We ran PET-MAD-S 1.6 (machine-learned potential) on TiSi₂O₆ (C2) (-2.4% biaxial strain in the (001) plane) and found that its V/N is 13.8 Å³/atom. When Nb3AlC2 (P63/mmc) is calculated with GGA-PBE, the formation energy per atom is -0.62 eV atom⁻¹. When rock salt ZrC (Fm3̄m) (+4.5% uniaxial strain along [001]) is calculated with PET-MAD-S 1.6 (machine-learned potential), the elastic strain energy is 30.92 meV per atom and the uniaxial stress (+ tensile, − compressive) is 15.77 GPa. We ran DFT-LDA on rock-salt CdS (Fm-3m) (started as rocksalt) and found that its V/N is 19.2 Å³/atom. When CdS (F-43m) is measured, the volume is 24.81 Å³/atom (diffraction).